Q: What does Meep, on r²SCAN+rVV10 with the gap of HSE06 give for orthorhombic In2AlAs3 (space group Imm2)?
A: The extinction ratio of the wire-grid polariser at a wavelength of 193 nm is 19.8 dB and the wire grid polarizer transmission (193 nm) is 35 %.

Q: What does Meep, on r²SCAN give for rhombohedral Ti2In2N (space group R-3m)?
A: The extinction ratio of the wire-grid polariser at a wavelength of 193 nm is 14.2 dB and the wire grid polarizer transmission (193 nm) is 28 %.

Task: estimate the r²SCAN result for Lu3Co11B4 (space group P6/mmm).
Answer: ΔHf -0.31 eV/atom

Q: What does phonons alone in r²SCAN, at 300 K give for orthorhombic Ti3ZnN (space group Cmcm)?
A: The electron mean free path λ at room temperature (r2SCAN, with any SOC correction) is 3.4 nm and the phonon-limited electrical resistivity at room temperature (r2SCAN, including any spin-orbit correction) is 44.02 μΩ·cm.

Task: estimate the HSE06 result for monoclinic PbNb2O6 (lead niobate) (space group C2/c).
Answer: calculated lowest direct bandgap 4.10 eV, calculated band gap with SOC 4.03 eV, calculated density 6.84 g/cm³ and energy relative to the most stable decomposition products -5 meV atom⁻¹
As measured, PbNb2O6 (changbaiite, R3m) has a density of 6.48 g/cm³.

Q: What does r²SCAN+rVV10 give for Rb2GeSe3 (space group C2/m)?
A: The average volume per atom is 33.7 A^3/atom.
In the lab, it shows a volume of 33.99 Å³/atom (diffraction).

Q: What does r²SCAN give for tetragonal Zr2Zn (space group I4/mmm)?
A: The intermediate-to-maximum principal plasma frequency ratio is 1, the solar absorptance of a flat surface is 43 %, the visible light transmittance of a film 10 nm thick is 20 %, the −Re(ε)/Im(ε) at a wavelength of 350 nm is 0.17, the optical reflectivity at a wavelength of 350 nm is 48 % and the reflectivity difference ΔR between polarisations at λ = 350 nm is 3 points.

Task: estimate the HSEsol result for tetragonal Sn2MoO6 (space group P4_2/mnm).
Answer: high-frequency dielectric constant ε∞ 4.71, lowest optical phonon frequency at Γ 56 1/cm and maximum phonon frequency ω_max at Γ (with NAC) 790 1/cm

Task: estimate the r²SCAN result for tetragonal Ti4MoCo3 (space group P4/mmm).
Answer: calculated density 6.97 g/cm³, energy relative to the most stable decomposition products 14 meV atom⁻¹, crystal binding energy relative to isolated atoms 5.14 eV/atom and electronic DOS g(EF) 0.43 per eV per atom

Q: What does r²SCAN give for the (112) surface of La2Cu2Al (space group Immm)?
A: The WF is 3.21 eV.

Task: estimate the r²SCAN result for trigonal Mn2In2Ge (space group P-3m1).
Answer: calculated density 7.05 g/cm³, energy relative to the most stable decomposition products 74 meV atom⁻¹, crystal binding energy relative to isolated atoms 3.07 eV/atom and electronic DOS g(EF) 0.52 per eV per atom

Q: What does r²SCAN give for Cu5Ag2 (space group I4/mmm)?
A: The net magnetization is 0.00 Bohr magnetons per atom.

Task: estimate the r²SCAN+rVV10 result for the (100) surface of YMo2SbO9 (space group C2/c).
Answer: surface energy per unit area 0.69 J/m2

Q: What does r²SCANh give for defect chalcopyrite ZnGa2Te4 (space group I-4)?
A: The calculated lowest direct bandgap is 2.06 eV, the calculated band gap with SOC is 1.70 eV, the calculated density is 5.53 g/cm³ and the energy relative to the most stable decomposition products is -17 meV atom⁻¹.
In experiments on ZnGa2Te4 (I-4), the band gap is 1.35 eV (defect chalcopyrite, 298 K), the band gap is 1.35 eV (defect chalcopyrite, 298 K, structure uncertain) and the density is 5.67 g/cm³ (defect chalcopyrite, structure assignment uncertain).

Q: What does r²SCAN give for the (001) face of tetragonal Y4Al2O (space group I4/mmm)?
A: The surface energy per unit area is 0.78 J/m2.

Q: What does r²SCAN give for monoclinic TlNbO4 (space group C2/c) (temperature: 300)?
A: The κL along the highest-κ direction at room temperature (r2SCAN, BTE) is 3.01 W/m·K, the isotope-pure κph at room temperature, averaged over directions (BTE, r2SCAN) is 2.33 W/m·K, the four-phonon scattering fraction for heat-carrying modes at room temperature from the Boltzmann transport equation with r2SCAN is 15.9 %, the r2SCAN BTE mean free path Λ50 at 50% thermal conductivity accumulation at room temperature is 3.1 nm, the lattice contribution to the thermal conductivity along a at room temperature (Boltzmann transport, r2SCAN functional) is 2.74 W/m·K and the BTE-calculated b-direction phonon thermal conductivity κph at room temperature in r2SCAN is 1.27 W/m·K.